Simulation summary

At the DFT (PBEsol) level, TaScO₄ (space group P4̄m2) (P = 5 GPa) shows a calculated E_gap of 2.47 eV.
According to HSEsol, Mg5ZnO6 (space group P4/mmm) has a calculated E_gap of 4.64 eV.
At the DFT (PBEsol) level, a sheet of HfTiS2Se2 (+1.5% biaxial strain in its plane) shows a calculated E_gap of 0.23 eV.
According to HSE06@PBE, ordered Na₀.₇₅Rb₀.₂₅F (space group Cmmm) (Imma chemical order, 42% hetero-pairs) has a calculated E_gap of 7.48 eV.
According to DFT (PBE), Bi3V3N8 (space group Pm) (-2.4% uniaxial strain along [100], other dimensions held) has a calculated E_gap of 0.29 eV.
According to PW91, K₃P (space group P6₃/mmc) has a calculated E_gap of 0.27 eV.
According to DFT-LDA, ordered WS₀.₇₅Se₁.₂₅ (space group Cm) (uniaxial strain ∥ [010]: -3%) has a calculated E_gap of 0.79 eV.
At the HSE06@PBE level, Be₂KBO₃F₂ (space group R32) shows a calculated E_gap of 8.03 eV. In the lab, Be2KBO3F2 (R32) shows an optical gap of 8.43 eV (UV absorption edge).